DFT results

[HSE06 hybrid DFT] AgLa3Mg2 (C2/m, No. 12), Hf dopant on a La site (HfLa) (next to 4 Ag, 6 La and 4 Mg), on 1 of 12 sublattice sites: density of states within about 0.4 eV of the Fermi level = 0.840 states/eV per atom
[DFT (PBEsol)] WNi9Sn2 (P4/mmm), Cd substituting for Sn, 1 in 8: density of states within about 0.4 eV of the Fermi level = 0.735 states/eV per atom
[r2SCAN+rVV10] Sn3PO4F3 (P1, No. 1), H dopant on an O site (HO) (1-fold site), on 1 of 12 sublattice sites: calculated widest gap near the Fermi level = 2.319 eV, calculated gap between filled and empty levels = 0.652 eV [measured: undoped Sn3PO4F3 (R3): band gap 4.31 eV (powder, 295 K, diffuse reflectance)]
[HSE06 hybrid DFT] cubic strontium titanate, Gd dopant on a Ti site (GdTi), with 7.14% gadolinium: net spin moment of the cell = 6 μB, largest spin moment on one atom = 6.789 μB